Calculated properties

r2SCAN shifted to the HSE06 gap + SOC run on trigonal BiMgInBr6 (P-31c, trigonal) finished: refractive index at 589 nm (across c) = 2.59, refractive index at 589 nm (along c) = 2.55
r2SCAN meta-GGA run on monoclinic WP2 (C2/m, monoclinic) finished: bulk modulus = 199 GPa [expt.: WP2 (Cmc21): bulk modulus 234 GPa (equation-of-state fit to compression data)]